| Crystal | Symmetry | System | Theory | Average volume per atom [A^3/atom] | measured |
|---|---|---|---|---|---|
| SrFeIrSe6 | P312, #149 | - | OFR2 | 22.9 | - |
| thortveitite-type cobalt pyroarsenate | - | P = 5 GPa | PBEsol | 11.2 | Co2As2O7 (P-1) at ambient pressure: volume = 11.81 Å³/atom (295 K, diffraction) |
| Ru4Al3Ge | Im-3m | - | PET-OMAD-S (machine-learned potential) | 13.1 | - |
| Au2Zn | C2/m, #12 | - | PET-MAD-S 1.6 (machine-learned potential) | 16.4 | - |
| Ra2Fe4AsP3 | Amm2 | - | r2SCAN+rVV10 | 18.7 | - |
| ruthenium (Ru) | Fmm2, #42 | - | PET-OMAD-S (machine-learned potential) | 13.5 | Ru (P63/mmc): volume = 13.55 Å³/atom (diffraction) |
| Ir2In3 | P-3m1, #164 | - | MACE-MPA-0 (machine-learned potential) | 20.0 | - |
| cubic tin dioxide | Pa-3, #205 | - | HISS | 10.7 | SnO2 (P42/mnm): volume = 11.92 Å³/atom (diffraction) |